Calculated properties

| Compound | Space group | System | experimental value | Method | Remark | Result |
|---|---|---|---|---|---|---|
| Ba2PbSnO6 | P4/mmm | - | - | PW91 | - | K0 112 GPa |
| In2AlAs3 | P3m1 | - | - | SevenNet-0 (machine-learned potential) | - | polycrystalline shear modulus in the Voigt-Reuss-Hill approximation 21.01 GPa; VRH-averaged elastic modulus E 55.23 GPa; C11 82.61 GPa; C12 37.14 GPa; C13 31.74 GPa; C33 80.35 GPa |
| HfVO4 | P-4m2 | - | - | PET-OMat-S (machine-learned potential) | without LO-TO splitting | ω_max(Γ) 670 cm⁻¹ |
| B11 TiCu | - | +2.25% biaxial strain in the (001) plane | unstrained TiCu (amorphous): density 6.25 g/cm³; unstrained TiCu (B11, P4/nmm): a = 3.108 Å | DFT (PBEsol) | - | cell length a 3.151 Å; lattice constant c 5.708 Å; D_calc 6.529 g/cc; average nearest-neighbor distance 2.596 Å; minimum first-shell distance around Ti 2.624 Å; ε⊥ (normal to the (001) plane) -2.310 % |
| GeSi2O6 | C222 | - | - | optB88-vdW | - | calculated minimum direct band gap 4.453 eV |
| PrCoNi3C | P6/mmm | - | - | DFT (PBE) | - | atomic volume 13 A^3/atom |
| HfSe2 (hafnium diselenide) | - | atomically thin sheet, +1% biaxial strain in its plane | - | DFT (PBEsol) | - | E_vac − E_VBM 6.4 eV |
| Na3SbSeS3 | R3m | - | - | GW (G₀W₀@PBE) | - | calculated band-gap energy 3.2 eV |
| LiPd | P-6m2 | +1.5% biaxial strain in the (10-10) plane | unstrained LiPd (P-6m2): volume 13.85 Å³/atom (diffraction) | PET-OMAD-S (machine-learned potential) | - | atomic volume 14 A^3/atom |
| ZrCrN2 | P-3m1 | - | - | DFT (PBEsol) | not the ground state | magnetic moment per atom 0.6 μB/atom |
| MgBi2SnO6 | Cm | at 2.5 GPa | - | HSE06 hybrid DFT | doubtful: the step to a band edge, which was taken from another method's bands, may not hold here | calculated minimum direct band gap 4.321 eV |
| SrHgPI | Pmm2 | on the lattice of SrHgPBr | - | DFT (PBE) | - | average nearest-neighbor distance 2.806 Å; I-site bond length averaged over the 6 nearest neighbours 3.353 Å |
| MnFe2Ni2 | P4/mmm | -0.75% uniaxial strain along [001] | - | PET-OMat-S (machine-learned potential) | - | atomic volume 11 A^3/atom |
| Ruddlesden-Popper Sr2MoO4 | - | - | - | WC | doubtful: it includes the strain energy of another functional's geometry | formation energy per atom -2.8 eV/atom |
| Ga6N5P | Cm | +1.5% biaxial strain in the (001) plane | - | DFT (PBEsol) | - | cell length a 12.37 Å; length of lattice vector b 3.340 Å; lattice constant c 7.763 Å; D_calc 5.593 g/cc; average nearest-neighbor distance 1.992 Å; minimum first-shell distance around N 1.950 Å |
| ordered Ta0.5Nb0.5P | Pc | - | - | DFT (PBEsol) | - | cell length a 4.688 Å; length of lattice vector b 4.688 Å; lattice constant c 6.110 Å; D_calc 8.993 g/cc; average nearest-neighbor distance 2.513 Å; cell angle beta (conventional cell) 112.6 deg |
| CaSO4 (calcium sulfate) | F-43m | - | CaSO4 (anhydrite, Cmcm): density 2.93 g/cm³ (pigment, specific gravity) | DFT (PBEsol) | - | D_calc 1.492 g/cc; average nearest-neighbor distance 1.598 Å; cell length a 8.463 Å; Ca-site bond length averaged over the 4 nearest neighbours 2.183 Å |
| MgZn2O3 | R3 | at 5 GPa | - | DFT (PBEsol) | - | ε(0) 8 |
| SnSi2C3 | Cm | +1.5% biaxial strain in the (001) plane | - | DFT (PBE) | - | hole effective mass (harmonic mean over directions) 0.439 m₀; strain energy 7.381 meV/atom; average in-plane stress (tensile positive) 6.185 GPa |
| InGaAs2 | P3m1 | - | - | DFT (PBE) | - | atomic volume 27 A^3/atom |
| SbGaS2Te | Imm2 | at 3 GPa | - | r²SCAN+D3(BJ) | doubtful: the gap is so narrow that the bands may be crossed or inverted | calculated minimum direct band gap 0.071 eV |
| Cu4OS | P-43m | - | - | MACE-MPA-0 (machine-learned potential) | without LO-TO splitting | ω_max(Γ) 461 cm⁻¹ |
| Pd6GeSi2 | P-62m | +1% uniaxial strain along [11-20] | - | r2SCAN meta-GGA | - | calculated band-gap energy 0.0 eV |
| YGaAl2O6 | R32 | - | - | MACE-MPA-0 (machine-learned potential) | without LO-TO splitting | ω_max(Γ) 746 cm⁻¹ |
| Al6NP3Sb2 | P3m1 | - | - | r2SCAN meta-GGA | - | atomic volume 21 A^3/atom |
| LiBa3N | P63/mmc | - | - | PET-OMat-S (machine-learned potential) | - | formation energy per atom -0.3 eV/atom |
| ordered Ga0.75Al0.25Sb | P-4m2 | - | - | DFT-LDA | - | calculated minimum direct band gap 0.407 eV |
| Fe4PtPdNi2 | Pmm2 | - | - | DFT (PBEsol) | - | atomic volume 12 A^3/atom |
| ordered Ge0.25Si0.75 | P3m1 | -3% biaxial strain in the (0001) plane | - | DFT-LDA | - | strain energy 26.66 meV/atom; average in-plane stress (tensile positive) -7.331 GPa |
| SiO2 (silica) | C2/c | - | volume 17.22 Å³/atom (diffraction) | SevenNet-l3i5 (machine-learned potential) | - | atomic volume 16 A^3/atom |
| cubic lead hafnate | Pm-3m | - | PbHfO3 (Pbam): volume 14.12 Å³/atom (diffraction) | DFT (PBE) | - | atomic volume 14 A^3/atom |
| L12 LaPd3 | Pm-3m | -2% biaxial strain in the (001) plane | - | LDA (VWN) | - | average band velocity magnitude at EF 7.379 10⁵ m/s |